First-principles data

| Compound | Space group | Theory | Result | observed |
|---|---|---|---|---|
| hexagonal CaNiAs | #194 | DFT (r2SCAN) | maximum local magnetic moment 0.17 μB; spontaneous magnetization 0.04 T; abs(P(E_F)) 31 %; magnetic energy difference ΔE = E_other − E_FM (lowest-energy other order) 2 meV per magnetic atom | - |
| MnFe3CoB5 | P21/m | DFT (r2SCAN) | maximum local magnetic moment 2.13 μB; spontaneous magnetization 0.03 T; abs(P(E_F)) 21 %; magnetic energy difference ΔE = E_other − E_FM (lowest-energy other order) -29.4 meV per magnetic atom | - |
| tetragonal EuRhSiH | #129 | DFT (r2SCAN) | maximum local magnetic moment 6.50 μB; spontaneous magnetization 1.21 T; abs(P(E_F)) 75 %; magnetic energy difference ΔE = E_other − E_FM (lowest-energy other order) 5 meV per magnetic atom | - |
| L12 MnZn3 | - | DFT (r2SCAN) | maximum local magnetic moment 3.56 μB; spontaneous magnetization 0.00 T; abs(P(E_F)) 0.0 %; magnetic energy difference ΔE = E_other − E_FM (lowest-energy other order) -39 meV per magnetic atom | MnZn3 (α): ordered moment = 2.5 μB (for Mn, neutron diffraction) |
| TiFeSi | P-62m | DFT (PBE) | maximum local magnetic moment 1.15 μB; spontaneous magnetization 0.11 T; abs(P(E_F)) 51 %; magnetic energy difference ΔE = E_other − E_FM (lowest-energy other order) -16.3 meV per magnetic atom | - |
| Co2ZnAl4 | I4/mmm | DFT (r2SCAN) | maximum local magnetic moment 0.69 μB; spontaneous magnetization 0.00 T; abs(P(E_F)) 0.0 %; magnetic energy difference ΔE = E_other − E_FM (lowest-energy other order) -8 meV per magnetic atom | - |
| Sr4Ni2V2O11 | R-3m | DFT (r2SCAN) | maximum local magnetic moment 1.48 μB; spontaneous magnetization 0.00 T; magnetic energy difference ΔE = E_other − E_FM (lowest-energy other order) -215 meV per magnetic atom | - |
| monoclinic TlPbCr3Se6 | #5 | DFT (r2SCAN) | maximum local magnetic moment 2.98 μB; spontaneous magnetization 0.39 T; magnetic energy difference ΔE = E_other − E_FM (lowest-energy other order) 3 meV per magnetic atom | - |
| orthorhombic U2Os2C | #47 | DFT (r2SCAN) | maximum local magnetic moment 1.46 μB; spontaneous magnetization 0.00 T; abs(P(E_F)) 0.0 %; magnetic energy difference ΔE = E_other − E_FM (lowest-energy other order) -52 meV per magnetic atom | - |
| Li2MnNiP2 | P4/nmm | DFT (r2SCAN) | maximum local magnetic moment 3.74 μB; spontaneous magnetization 0.00 T; abs(P(E_F)) 0.0 %; magnetic energy difference ΔE = E_other − E_FM (lowest-energy other order) -564 meV per magnetic atom | - |
| CuCrO4 | P6422 | DFT (r2SCAN) | maximum local magnetic moment 0.62 μB; spontaneous magnetization 0.00 T; magnetic energy difference ΔE = E_other − E_FM (lowest-energy other order) -32 meV per magnetic atom | - |
| trigonal U2PN2 | #164 | DFT (r2SCAN) | maximum local magnetic moment 1.26 μB; spontaneous magnetization 0.42 T; abs(P(E_F)) 100 %; magnetic energy difference ΔE = E_other − E_FM (lowest-energy other order) 14 meV per magnetic atom | ordered moment = 1.7 μB (for U, 4 K, neutron diffraction) |